DFT results

MN15-L gives Sr2MoO5 (strontium molybdenum oxide) (#107) a theoretical band gap of 3.13 eV.
HSEsol gives Cs3MoO3Cl3 (#146) a theoretical band gap of 4.70 eV.
HSE06 gives gamma-TaNO a theoretical band gap of 3.34 eV. In experiments on it, the optical gap is 2.15 eV (roughly, at an unstated temperature).
HSEsol gives intermetallic Hf6Zn4InPb (#139) (+1% biaxial strain in the (001) plane) a theoretical band gap of 0.00 eV.
DD-r2SCANH predicts that C8H8BrNO2 (#4) (+4.5% shear strain between [100] and [010]) has a theoretical band gap of 4.84 eV.
PBEsol gives Ba9Ge4O (I4/m) (+1% uniaxial strain along [001]) (remark: doubtful: the gap is so narrow that the bands may be crossed or inverted) a theoretical band gap of 0.05 eV.
PBEsol gives Y2CoNi4Si3 (yttrium cobalt nickel silicide) (#115) (+2% uniaxial strain along [100], other dimensions held) a theoretical band gap of 0.00 eV.
PBEsol gives intermetallic MnCoZn4 (#71) a theoretical band gap of 0.00 eV.
BLYP gives AlSiTaO6 (#102) a theoretical band gap of 2.45 eV.
HISS gives intermetallic Y3FeAl5 (#189) (remark: not the ground state) a theoretical band gap of 0.00 eV.
PBEsol+DMFT gives RbMoTeO6 (P-31m) a theoretical band gap of 0.00 eV.
HSE06+D3(BJ) predicts that TaMo3SSe7 (#6) has a theoretical band gap of 0.00 eV.